Simulation summary

We ran PBEsol on intermetallic Cu2AuAl (space group Fm-3m) (at 5 GPa) and found that its lattice constant a is 5.949 Å, its density is 11.07 g/cm³, its mean distance to the nearest neighbour is 2.576 Å, its shortest distance from Cu to its first shell of neighbours is 2.576 Å, its longest distance from Cu to its first shell of neighbours is 2.576 Å and its change in volume is -2.943 %.
When Ag3 Ge1 La3 Si2 (space group P-6) (+0.5% biaxial strain in the (0001) plane) is calculated with PBEsol (remark: doubtful), the density of states within about 0.2 eV of the Fermi level is 0.182 states/eV per atom.
When CsInO2 (space group P63/mmc) is calculated with PBE, the electron effective mass is 0.28 electron masses.
When intermetallic Ni3Cu3Sn2 (space group Pmm2) is calculated with PET-OMat-S (machine-learned potential), the lowest optical phonon at the zone centre (negative if imaginary) is 90.69 cm⁻¹.
We ran MACE-MPA-0+D3(BJ) (machine-learned potential) on ordered In0.5Ga0.5S0.5Se0.5 (space group P-6m2) (at 6 GPa) and found that its volume is 22.4 Å³ per atom.
When BiTlS3 (space group R3c) (at 0.5 GPa) is calculated with PBEsol, the lattice constant a is 6.970 Å, the lattice constant c is 18.18 Å, the density is 6.636 g/cm³, the mean distance to the nearest neighbour is 2.633 Å and the mean distance from the Tl site to its 6 nearest neighbours is 2.722 Å.
When the lanthanum scandium oxide La3ScO6 (space group Cm) is calculated with WC (remark: doubtful: it includes the strain energy of another functional's geometry), the formation energy is -3.42 eV per atom.
When Ba1 I1 O2 Sc1 (space group Cmcm) is calculated with SevenNet-0 (machine-learned potential), the volume is 25.0 Å³ per atom.
When unstrained GeSe (orthorhombic layered, Pnma) is measured, the smallest direct gap is 1.21 eV (300 K, photoreflectance). We ran LDA on alpha-germanium(II) selenide (+1% biaxial strain in the (100) plane) and found that its theoretical smallest direct gap is 0.555 eV.
We ran PET-OMat-S (machine-learned potential) on B2 N1 P1 (space group P3m1) and found that its lowest optical phonon at the zone centre (negative if imaginary) is 269.2 cm⁻¹.
When the magnesium scandium aluminum oxide MgScAlO4 (space group R3m) (+1.6% uniaxial strain along [11-20], other dimensions held) is calculated with PBEsol, the energy relative to the unstrained cell is 2.086 meV/atom and the uniaxial stress, positive in tension is 4.250 GPa.
When CdZnTe2 (space group P-4m2) is calculated with PBE, the volume is 32.8 Å³ per atom.
When GaAl3N4 (space group Pmm2) is calculated with MACE-MPA-0 (machine-learned potential), the volume is 10.3 Å³ per atom.
As measured, unstrained RbNbO3 (Amm2) has a volume of 13.63 Å³/atom (300 K, diffraction). When perovskite-type rubidium niobate (space group Amm2) (-1.5% biaxial strain in the (001) plane) is calculated with PET-OMat-S (machine-learned potential), the volume is 14.4 Å³ per atom.
We ran PBE on ordered AlP0.5As0.25Sb0.25 (space group P-42m) (remark: doubtful) and found that its mean electronic relative permittivity is 9.717 and its long-wavelength refractive index (mean over directions) is 3.117.
We ran LDA (VWN) on PdTeSe (space group P3m1) (+2% biaxial strain in the (11-20) plane) and found that its density of states within about 0.2 eV of the Fermi level is 0.480 states/eV per atom.
When the titanium platinum selenide TiPtSe4 (space group P-3m1) is calculated with PBE+D3(BJ), the density of states within about 0.2 eV of the Fermi level is 0.291 states/eV per atom.
We ran PBE on As4 B1 In5 P1 Sb1 (space group Pm) and found that its volume is 27.2 Å³ per atom.
When ordered ZrSe0.5S0.5 (space group Imm2) is calculated with PBEsol, the volume is 18.4 Å³ per atom.
We ran PBEsol on the sodium silver indium sulfide NaAgIn2S4 (space group C2/m) and found that its lattice constant a is 14.55 Å, its lattice constant b is 3.766 Å, its lattice constant c is 6.457 Å, its density is 5.043 g/cm³, its mean distance to the nearest neighbour is 2.650 Å and its β of the conventional cell is 114.5 °.
When Hf1 O8 Si1 Sn2 (space group Cmm2) (-2.25% uniaxial strain along [010], other dimensions held) is calculated with PBEsol, the electron effective mass is 0.32 electron masses.
Measurements on ZnS (P63mc) find a volume of 19.81 Å³/atom (4-layer polytype, diffraction). When 4H-ZnS (space group P63mc) is calculated with LDA, the volume is 18.6 Å³ per atom.
When SrHfS3 (strontium hafnium sulfide) (space group P3m1) is calculated with PET-MAD-S 1.6 (machine-learned potential), the volume is 23.5 Å³ per atom.
We ran r2SCAN on SnC (space group P63mc) (+2% biaxial strain in the (0001) plane) and found that its volume is 16.6 Å³ per atom.
When the palladium tantalum silicide Pd8Ta3Si (space group P-6m2) is calculated with PBEsol, the formation energy is -0.32 eV per atom.
We ran PBE+SOC on RbSnBr2I (space group P4/mmm) and found that its formation energy is -1.17 eV per atom.
We ran PET-OMat-S (machine-learned potential) on the nickel gallium carbide Ni9Ga3C (space group P4/mmm) (+1.5% biaxial strain in the (001) plane) and found that its energy relative to the unstrained cell is 3.274 meV/atom and its mean in-plane stress, positive in tension is 3.063 GPa.
We ran PBE on B2 C3 Hf2 Ti3 (space group Cm) (+1% biaxial strain in the (010) plane) and found that its volume is 12.0 Å³ per atom.
We ran vdW-DF on Br1 P1 V2 (space group Amm2) and found that its magnetic moment is 0.00 μB per atom.
When C1 Ge1 Si1 (space group Imma) is calculated with PET-OMat-S (machine-learned potential), the volume is 15.0 Å³ per atom.
We ran B3LYP on ordered Sn0.5Ge0.5O2 (space group P2/c) (-1.2% biaxial strain in the (100) plane) and found that its theoretical band gap is 3.98 eV.
When the scandium bismuth aluminum oxide Sc2BiAl3O9 (space group Cmmm) is calculated with PBE, the formation energy is -2.58 eV per atom.